Simulation summary

| Compound | Space group | measured | Theory | Remark | Polycrystalline P-wave velocity [km s⁻¹] | Speed of sound (shear waves, polycrystal) [km s⁻¹] | Debye temperature from elastic constants [K] |
|---|---|---|---|---|---|---|---|
| cubic La2CuVS6 | Fm-3m, No. 225 | - | SevenNet-0 (machine-learned potential) | - | 4.766 | 2.016 | 251.6 |
| fluorite CdF2 | - | longitudinal speed of sound = 4.838 km/s (fluorite, 295 K, Hill average of single-crystal constants, ultrasonic pulse), transverse speed of sound = 2.26 km/s (fluorite, 295 K, Hill average of single-crystal constants, ultrasonic pulse), Debye temperature = 321.9 K (fluorite, 295 K, from elastic constants, Hill average of single-crystal constants, ultrasonic pulse) | MACE-MPA-0 (machine-learned potential) | - | 4.428 | 1.962 | 274.8 |
| rhombohedral YHg | R-3m, No. 166 | - | DFT (r2SCAN) | - | 3.288 | 1.691 | 186.0 |
| monoclinic B4N3P | Cm, No. 8 | - | GFN1-xTB (tight binding) | - | 13.58 | 8.488 | 1427 |
| cubic Cu3Sb2P4 | P-43m, No. 215 | - | MACE-MPA-0 (machine-learned potential) | - | 4.240 | 1.849 | 223.3 |
| Cu | - | longitudinal speed of sound = 4.76 km/s (polycrystal, 295 K), transverse speed of sound = 2.27 km/s (approximate), Debye temperature = 315 K (fcc, 298 K) | DFT-PBEsol | doubtful | 5.240 | 2.573 | 384.2 |
| Al4PAs3 | Amm2 | - | PBEsol+D3(BJ) | - | 6.230 | 3.437 | 408.8 |
| rock-salt InP | - | InP (F-43m): longitudinal speed of sound = 5.16 km/s, transverse speed of sound = 3.08 km/s, Debye temperature = 425 K (quoted as acoustic-phonon Debye temperature, approximate) | PET-OMAD-S (machine-learned potential) | - | 4.689 | 2.523 | 307.1 |
| cubic Ba2ZrSnO6 | Fm-3m, No. 225 | - | rigid-ion Morse (force field) | - | 6.625 | 3.792 | 515.6 |
| rock-salt SnTe | Fm-3m | longitudinal speed of sound = 3250 m/s (ultrasonic pulse echo), transverse speed of sound = 1838 m/s, Debye temperature = 139 K (high-temperature constant value) | DFT (r2SCAN) | - | 3.664 | 2.202 | 227.6 |
| Cu3Au-type Ag3Au | - | - | EAM (force field) | - | 3.512 | 1.633 | 213.8 |
| trigonal In3PAs2 | P3m1, No. 156 | - | DFT-PBEsol | doubtful: the k-mesh, or the interpolation on it, may be too coarse | 4.154 | 2.157 | 238.8 |
| cubic NbCd3 | Pm-3m, No. 221 | - | MACE-MPA-0 (machine-learned potential) | - | 4.356 | 2.412 | 297.0 |
| cubic ZrO2 | Fm-3m, No. 225 | ZrO2 (phase not stated): longitudinal speed of sound = 7020 m/s, or 7.02 km/s (ceramic, sample density 5.70 g/cm3), transverse speed of sound = 3660 m/s (ceramic, sample density 5.70 g/cm3) | SevenNet-l3i5 (machine-learned potential) | - | 7.712 | 3.947 | 585.3 |
| half-Heusler HfCoBi | F-43m, No. 216 | - | MACE-MPA-0 (machine-learned potential) | - | 4.272 | 2.301 | 282.4 |
| rutile-type NiF2 | - | longitudinal speed of sound = 6.147 km/s (rutile, 300 K, isotropic Hill average from single-crystal elastic constants, ultrasonic pulse), transverse speed of sound = 3.088 km/s (rutile, 300 K, isotropic Hill average from single-crystal elastic constants, ultrasonic pulse), Debye temperature = 459 K (single crystal, from elastic constants) | DFT (r2SCAN) | - | 6.202 | 2.963 | 446.0 |